When AuNa2NbO4 [P-6m2] is calculated with MACE-MPA-0 (machine-learned potential), the average volume per atom is 16 Å³ per atom.

Experimentally, Pt (Fm-3m) has a volume of 15.09 Å³/atom (diffraction). When hcp platinum is calculated with MACE-MPA-0 (machine-learned potential), the average volume per atom is 16 Å³ per atom.

We ran PBE+D3(BJ) on TiSnS3Se [P3m1] and found that its average volume per atom is 20 Å³ per atom.

When wurtzite SiGe [P63mc] is calculated with GFN1-xTB (tight binding), the average volume per atom is 23 Å³ per atom.

When CrO12W3 [R-3] is calculated with PET-OMAD-S (machine-learned potential), the average volume per atom is 13 Å³ per atom.

When B3Ga3N5P [P3m1] is calculated with PBE+D3(BJ), the average volume per atom is 10 Å³ per atom.

Experiment gives unstrained GaS (P63/mmc) a volume of 21.57 Å³/atom (diffraction). When beta-gallium(II) sulfide [P63/mmc] (-0.75% uniaxial strain along [1-100]) is calculated with PET-OMAD-S+D3(BJ) (machine-learned potential), the average volume per atom is 20 Å³ per atom.

When Ba2O6TiZr [P4/mmm] is calculated with MACE-MPA-0 (machine-learned potential), the average volume per atom is 14 Å³ per atom.